Simulation summary

Within PET-MAD-S 1.6 (machine-learned potential), SnPb<sub>4</sub>Se<sub>5</sub> (space group #166) (under uniaxial strain of -1.2% in the [1-100] direction) is found to have an elastic strain energy of 0.631 meV per atom and a uniaxial stress (+ tensile, − compressive) of -0.541 GPa.
NiPt<sub>2</sub>Cu<sub>3</sub> (space group #47) was studied in r²SCAN (remark: without LO-TO splitting), where its highest-frequency Γ mode without LO–TO splitting equals 238 cm⁻¹.
Within CAM-B3LYP, CrGaSe<sub>3</sub> (space group #11) (AFM, alternating (010) planes) is found to have a calculated band gap of 4.3 eV.
Sc<sub>4</sub>Pd<sub>3</sub> (space group #166) was studied in HSE, where its formation energy from the elements equals -0.9 eV per atom.
MgIn2SeSTe2 (space group Cm) was studied in HSE, where its density ρ equals 4.631 g/cm3 and its mean nearest-neighbour distance equals 2.587 Å.
Within SOGGA, ZnHfO<sub>3</sub> (space group #38) is found to have a volume per atom of 17 Å³/atom.
Within PBEsol+DMFT, Ta<sub>3</sub>Co (space group #65) (under 8 GPa pressure) is found to have a largest lasting magnetic moment of any d shell in the paramagnetic regime of 0.252 μ_B, a maximum short-time (τ = 0) d-shell moment of 1.463 μ_B and a mass enhancement m*/m of 1.161.
Co<sub>3</sub>GaVSe<sub>8</sub> (space group #160) was studied in PET-OMat-S (machine-learned potential), where its lowest zone-centre optic mode frequency (negative when imaginary) equals 90.37 cm⁻¹.
AsNO (space group #24) (in the PNO lattice) was studied in GGA-PBEsol, where its hole effective mass (harmonic mean over directions) equals 1.673 m₀, its Hill shear modulus equals 22.03 GPa, its Hill-averaged Young's modulus equals 60.01 GPa, its ν<sub>VRH</sub> equals 0.362 and its longitudinal wave velocity of the polycrystalline aggregate equals 4.697 km/s.
C18H8B2N4O4 (space group P-1) (at 1 GPa) was studied in DFT-LDA (remark: doubtful), where its CBM effective mass equals 2.22 m₀.
Within PET-OMAD-S (machine-learned potential), ZnO<sub>2</sub> (space group #141) is found to have an energy per atom referenced to the Pa-3 structure of 569.1 meV per atom.
KAgO<sub>2</sub> (space group #47) (-1% (001) biaxial strain) was studied in GGA-PBEsol, where its hole effective mass (harmonic mean over directions) equals 1.614 m₀, its elastic strain energy equals 1.438 meV per atom and its mean in-plane normal stress in the tension-positive convention equals -1.310 GPa.
ScTiHf2Pd12 (space group I4/mmm) (-1% uniaxial strain along [100]) was studied in HSE, where its density of states within about 0.4 eV of the Fermi energy equals 0.088 states/eV per atom.
β-SnSe was studied in r2SCAN+rVV10, where its volume per atom equals 27 Å³/atom. Experimentally, SnSe (Fm-3m) has a volume of 27.27 Å³/atom (diffraction).
Within HSE06+D3, C<sub>4</sub>H<sub>11</sub>NO<sub>2</sub>Te (space group #31) is found to have a calculated band gap of 4.4 eV.
Within PET-OMAD-S (machine-learned potential), C11b MoGe<sub>2</sub> is found to have a bulk modulus B<sub>0</sub> of 169 GPa.